Computed values

* CdSbS2Br (space group C2/m): r2SCAN theoretical maximum bandgap in the neighbourhood of the Fermi energy 1.935 eV, theoretical energy gap between occupied and unoccupied states 1.935 eV
* W3MoS8 (space group P-6m2): PBE+D3(BJ) theoretical maximum bandgap in the neighbourhood of the Fermi energy 0.810 eV, theoretical energy gap between occupied and unoccupied states 0.810 eV; vs experiment: Mo0.25W0.75S2 (alloy, P63/mmc): optical gap 1.9 eV (1 layer, reflectance contrast at room temperature)
* tetragonal rutile SnO₂, neutral Hᵢ, 24-atom simulation cell: PBE theoretical maximum bandgap in the neighbourhood of the Fermi energy 0.827 eV, theoretical energy gap between occupied and unoccupied states 0.000 eV; vs experiment: undoped SnO2 (P42/mnm): band gap 3.5 eV (approximate)
* Ag₂InGaO₄ (space group P6̄m2): B3LYP+D4 theoretical maximum bandgap in the neighbourhood of the Fermi energy 1.992 eV, theoretical energy gap between occupied and unoccupied states 1.992 eV
* WMoS₄ (space group P6̄m2): rev-vdW-DF2 theoretical maximum bandgap in the neighbourhood of the Fermi energy 0.896 eV, theoretical energy gap between occupied and unoccupied states 0.896 eV; vs experiment: WMoS4 (alloy, P63/mmc): band gap 1.4 eV (photoluminescence at ambient conditions)
* In₂GeSiO₇ (space group Cm), neutral v_O (site 4 of 5), 33-atom simulation cell: PBEsol theoretical maximum bandgap in the neighbourhood of the Fermi energy 1.488 eV, theoretical energy gap between occupied and unoccupied states 1.488 eV
* SnSb₂Te₄, atomically thin sheet: PBE theoretical maximum bandgap in the neighbourhood of the Fermi energy 0.634 eV, theoretical energy gap between occupied and unoccupied states 0.634 eV
* SiO₂ (space group C2): PBE theoretical maximum bandgap in the neighbourhood of the Fermi energy 7.006 eV, theoretical energy gap between occupied and unoccupied states 7.006 eV; vs experiment: SiO2 (phase not stated): band gap 9.0 eV (indirect)